Simulation summary

Within PBE, Rb$_2$AuMnCl$_6$ (space group P$\bar{3}$m1) (in the unit cell of Cs$_2$AuMnCl$_6$) is found to have a mean NN distance of 2.741 Å and an average Rb-site bond length (12 nearest neighbors) of 3.795 Å.
Hf$_2$Al$_3$C$_4$ (space group P6$_3$/mmc) was studied in r²SCAN, where its theoretical density equals 7.678 g/cc, its mean NN distance equals 2.092 Å, its lattice parameter a equals 3.320 Å, its unit-cell parameter c equals 22.02 Å and its average Hf-site bond length (6 nearest neighbors) equals 2.376 Å.
CdMg4O5 (space group I-4m2) (+1.6% biaxial strain in the (001) plane) was studied in r²SCAN, where its electron effective mass equals 0.40 mₑ.
Within PET-OMAD-S+D3(BJ) (machine-learned potential), BiSb5Te6 (space group P3m1) (+0.5% uniaxial strain along [11-20]) is found to have an atomic volume of 30 Å³/atom.
cotunnite-type SrH$_2$ (space group Pnma) was studied in PW91, where its atomic volume equals 15 Å³/atom. Experiment gives SrH2 (Pnma) a volume of 14.93 Å³/atom (293 K, diffraction).
Within SCAN, Co$_2$Ni$_2$TiGe (space group P3m1) (under 5 GPa pressure) is found to have a mean density of states in a window of roughly ±0.2 eV centred on E$_F$ of 0.663 states/eV per atom.
Within GFN1-xTB (tight binding), SiSn (space group Cm) (under biaxial strain of +1.5% in the (001) plane) is found to have an atomic volume of 27 Å³/atom.
Within PBEsol, RhCo$_4$ (space group R$\bar{3}$m) (+1.5% axial strain in the [0001] direction) is found to have an average strain perpendicular to the loading direction of -0.316 %.
BAl3PSbAs2 (space group Amm2) was studied in PET-OMat-S (machine-learned potential), where its enthalpy of formation equals -0.2 eV/atom.
GaAlP$_2$ (space group P3m1) (under 4 GPa pressure) was studied in PET-OMAD-S (machine-learned potential), where its minimum optical phonon frequency ω$_{min}$ at the Γ point (imaginary modes negative) equals 61.29 cm-1.
Within GLLB-SC, AlInN2 (space group R3m) is found to have a computed band-gap energy of 1.9 eV. As measured, Al0.5In0.5N (alloy, wurtzite, P63mc) has an optical gap of 2.56 eV (film, sputtered on sapphire, degenerate n-type 10^20-10^21 cm-3, Burstein-Moss shifted).
Li$_4$AgInSn$_2$ (space group R$\bar{3}$m) was studied in PBE, where its enthalpy of formation equals -0.3 eV/atom.
hexagonal LaBr$_3$ (space group P6$_3$/m) was studied in PBE+D3(BJ), where its atomic volume equals 31 Å³/atom. Measurements on LaBr3 (P63/m) find a volume of 30.98 Å³/atom (diffraction).
Within PBE, rock-salt PbTe (space group Fm$\bar{3}$m) (+1.5% axial strain in the [111] direction) is found to have a lattice parameter a of 6.581 Å, a theoretical density of 7.806 g/cc, a mean NN distance of 3.290 Å, a minimum first-shell coordination distance d$_{min}$ of Pb of 3.290 Å, a maximum distance from Pb to its first-shell neighbors of 3.290 Å and an average strain perpendicular to the loading direction of -0.495 %. When unstrained PbTe (Fm-3m) is measured, the density is 8.16 g/cm³ (given as specific gravity). When unstrained PbTe (rocksalt, Fm-3m) is measured, a = 6.463 Å (single crystal, 293 K, single-crystal x-ray diffraction).
HfTiN$_2$ (space group P4/mmm) (under 6 GPa pressure) was studied in PET-OMat-S (machine-learned potential), where its minimum optical phonon frequency ω$_{min}$ at the Γ point (imaginary modes negative) equals 197.5 cm-1.
rutile TiO2 (space group P42/mnm) was studied in SevenNet-0 (machine-learned potential), where its ΔE (vs. Pnma phase) equals 20.99 meV per atom.
Within MEAM (force field), MnFeNi (space group Cm) is found to have a K$_0$ of 164 GPa.
Within GFN1-xTB (tight binding), GaB$_5$P$_6$ (space group Cm) (under biaxial strain of +0.75% in the (001) plane) is found to have a total energy per atom referenced to zero strain of 1.530 meV per atom and a mean in-plane normal stress in the tension-positive convention of 2.361 GPa.
Within PBE, Sr$_2$LaTaAs$_4$ (space group C2/m) (+1% axial strain in the [010] direction) is found to have a maximum distance from Sr to its first-shell neighbors of 3.237 Å and an average strain perpendicular to the loading direction of -0.277 %.
Within PBEsol, InGa2PAs2 (space group Imm2) (remark: doubtful: the gap is so narrow that the bands may be inverted) is found to have a directionally averaged hole effective mass (harmonic mean) of 0.061 mₑ.
Nb$_2$CN (space group P4/mmm) was studied in r²SCAN, where its minimum optical phonon frequency ω$_{min}$ at the Γ point (imaginary modes negative) equals 143.9 cm-1.
Within PET-MAD-S 1.6+D3(BJ) (machine-learned potential), GaAl2As3 (space group P3m1) (+1.2% biaxial strain in the (0001) plane) is found to have an atomic volume of 23 Å³/atom.
Within r²SCAN, body-centered cubic Na is found to have an atomic volume of 38 Å³/atom. When it is measured, the volume is 39.49 Å³/atom (293 K, diffraction).
Within PBEsol, SrMnP$_2$ (space group P4/nmm) (remark: not the ground state) is found to have a theoretical density of 4.550 g/cc, a mean NN distance of 2.568 Å, a lattice parameter a of 3.697 Å, a unit-cell parameter c of 10.92 Å and an average first-shell bond length around the P site of 2.661 Å.
Within r²SCAN, CuC$_6$ (space group P6/mmm) is found to have an atomic volume of 9 Å³/atom.
Ga6InAlN8 (space group P-42m) was studied in HSE06@PBE, where its computed band-gap energy equals 2.8 eV.
Within PBEsol, Sr3GeS (space group P3m1) (+3% biaxial strain in the (0001) plane, other dimensions held) is found to have a total energy per atom referenced to zero strain of 9.767 meV per atom and a mean in-plane normal stress in the tension-positive convention of 1.701 GPa.
Sc$_2$YN$_3$ (space group P$\bar{3}$m1) (under biaxial strain of -0.5% in the (0001) plane) was studied in PBEsol, where its atomic volume equals 12 Å³/atom.
Within LDA, PrFe$_2$GaBi (space group I4mm) is found to have an atomic volume of 18 Å³/atom.
Within PW91, Ti$_2$P$_4$S (space group P$\bar{6}$m2) is found to have an atomic volume of 22 Å³/atom.
BaSr2Zr3O9 (space group P-3m1) was studied in PBEsol, where its minimum optical phonon frequency ω$_{min}$ at the Γ point (imaginary modes negative) equals -138.6 cm-1.
Within LDA, PdTaNbSe6 (space group Cm) (+0.75% biaxial strain in the (001) plane) is found to have a mean density of states in a window of roughly ±0.2 eV centred on E$_F$ of 0.168 states/eV per atom.